compound; symmetry; system; method; remark; result; expt.
GaAlO3; R3, no. 146; -; HSE06@PBE; -; calculated Eg (direct) 5.394 eV; GaAlO3 (alloy, R-3c): band gap = 6.45 eV (film, XPS energy-loss onset)
alpha-Li2O; -; -; PBE+D3(BJ); -; incompressibility 92 GPa; bulk modulus = 82 GPa (300 K, from elastic constants by inelastic neutron scattering)
GaAl; P-3m1, no. 164; (0001) in-plane biaxial strain of +3.6%; r²SCAN; -; average DOS within approximately ±0.2 eV of the Fermi level 0.360 states/eV per atom; -
Si3CGe2; P3m1, no. 156; -; LDA; -; mean atomic volume 17.1 Å³ per atom; -
YLuSi2O7; C2, no. 5; +1.5% [010] uniaxial strain; MACE-MPA-0 (machine-learned potential); -; mean atomic volume 13.1 Å³ per atom; -
HfTa2NbN4; Cmmm; at 3 GPa; GGA-PBE; -; mean atomic volume 10.9 Å³ per atom; -
IrCuF8; Imm2, no. 44; -2.25% strain along [100], no Poisson relaxation; GGA-PBE; -; highest spin moment of any atom 1.176 Bohr magnetons; -
CdHgS2; P-4m2, no. 115; +4.5% shear deformation between [110] and [001]; HSE06@PBE; -; calculated Eg (direct) 1.103 eV; -
K2HgAs; P63/mmc, no. 194; (10-10) in-plane biaxial strain of +2%; PBE+D4; -; average DOS within approximately ±0.2 eV of the Fermi level 0.650 states/eV per atom; -
Al4NP2As; R3m, no. 160; -; r²SCAN; -; me* 0.19 m₀; -
Na6SbBi; P-6m2; -; GGA-PBE; -; formation energy -0.41 eV per atom; -
MoSnS4; Cmmm, no. 65; P = 1 GPa; r²SCAN; -; calculated band-gap energy 0.00 eV; -
ZrPtP2Br2; Pm, no. 6; -; rev-vdW-DF2; doubtful; average DOS within approximately ±0.2 eV of the Fermi level 0.287 states/eV per atom; -
In2Ga3As5; Imm2, no. 44; -; LDA; -; mean atomic volume 24.3 Å³ per atom; -
TiTaO4; P-4m2, no. 115; -; MACE-MPA-0 (machine-learned potential); -; mean atomic volume 10.5 Å³ per atom; -
Pd5CdSe; P4/mmm, no. 123; -; GGA-PBEsol; -; formation energy -0.30 eV per atom; -
Th2ZnN3; Immm, no. 71; -; HSE; -; calculated band-gap energy 0.00 eV; -
MoSO6; Pmn21, no. 31; P = 1.5 GPa; HSE; doubtful: the gap is so narrow that the bands may be crossed or inverted; calculated Eg (direct) 0.559 eV; -
Sb2AlFeO6; Pmm2, no. 25; in the Sb2RuFeO6 lattice; LAK; -; highest spin moment of any atom 4.056 Bohr magnetons; -
MnFeNi2; Pmmm; -; GGA-PBE; -; net magnetic moment μ 1.87 Bohr magnetons per atom; -
Bi2PbTiO6; Pmm2, no. 25; -; SCAN; -; formation energy -1.75 eV per atom; -
InAlO3; R3, no. 146; -; PBE+D3(BJ); -; calculated band-gap energy 2.46 eV; -
CaPbHf2O6; P4/mmm; -; MACE-MPA-0 (machine-learned potential); without LO-TO splitting; highest phonon wavenumber at q = 0 (without LO–TO splitting) 803 cm^-1; -
Sn2Ge3Se5; C2/m, no. 12; -; HSE; doubtful: the gap is so narrow that the bands may be crossed or inverted; calculated Eg (direct) 0.044 eV; -
WReS2Se2; P3m1; -; PBE+D3(BJ); -; mean atomic volume 18.3 Å³ per atom; -
Rb2V2Ga2O7; Imm2, no. 44; -; r²SCAN; -; highest spin moment of any atom 1.690 Bohr magnetons; -
ZrSnSe4; C2/m; -; PBE+D3(BJ); -; mean atomic volume 25.1 Å³ per atom; -
ScIn2GaO6; R3, no. 146; -2.4% [11-20] uniaxial strain; HSE; -; calculated Eg (direct) 4.425 eV; -
FeCo6Pt7; P4/mmm; at 10 GPa; GGA-PBE; -; relative change in volume ΔV/V0 -4.096 %; -
Zr2Ni; I4/mcm, no. 140; P = 4.5 GPa; GGA-PBEsol; -; relative change in volume ΔV/V0 -3.227 %; -
MoCrGe2S2; P2/m, no. 10; (001) in-plane biaxial strain of +1.5%; GGA-PBEsol; -; mean atomic volume 17.3 Å³ per atom; -
Cu2InAlO4; P-3m1, no. 164; -; MACE-MPA-0 (machine-learned potential); -; mean atomic volume 12.3 Å³ per atom; -